Calculated properties

According to r²SCAN, Fe2Pd5Pt [I4/mmm] has a volume per atom of 14.4 A^3/atom.
At the rev-vdW-DF2 level, LiYI2Br2 [P2/m] shows a volume per atom of 33.0 A^3/atom.
At the r²SCAN level, Nb4Pd8TlInGa2 [Fmmm] shows a volume per atom of 16.2 A^3/atom.
According to PET-MAD-S 1.6 (machine-learned potential), HfWSi2C4 [P3m1] has a volume per atom of 12.3 A^3/atom.
According to PBEsol, LiCoO2 [P63/mmc] has a volume per atom of 8.1 A^3/atom. Experiment gives LiCoO2 (R-3m) a volume of 8.04 Å³/atom (298 K, diffraction).
At the PBEsol level, La4IrZn3 [Fmmm] shows a volume per atom of 24.2 A^3/atom.
According to r²SCAN, NbCrN [P4/nmm] has a volume per atom of 11.1 A^3/atom. In the lab, NbCrN (P4/nmm) shows a volume of 11.36 Å³/atom (diffraction).
At the MACE-MPA-0 (machine-learned potential) level, ZrTiGe [Ima2] shows a volume per atom of 18.2 A^3/atom.
At the PET-MAD-S 1.6 (machine-learned potential) level, Pb3CdS4 [Pm-3m] shows a volume per atom of 25.3 A^3/atom.
At the MACE-MPA-0 (machine-learned potential) level, NaO [P63/mmc] shows a volume per atom of 13.3 A^3/atom. Experimentally, NaO (P-62m) has a volume of 12.48 Å³/atom (diffraction).
According to PBEsol, AgCu6Ga [Amm2] has a volume per atom of 12.4 A^3/atom.
According to r²SCAN, IrCoGeO6 [P-31m] has a volume per atom of 9.4 A^3/atom.
According to GFN1-xTB (tight binding), Bi4SSe5 [Cm] has a volume per atom of 25.1 A^3/atom.
According to HSE06, Sc2Ir6B [Fm-3m] has a volume per atom of 14.1 A^3/atom.
According to MACE-MPA-0 (machine-learned potential), Ba3Y2O6 [I4/mmm] has a volume per atom of 19.4 A^3/atom.
According to rVV10, HfSTe [P3m1] has a volume per atom of 27.0 A^3/atom.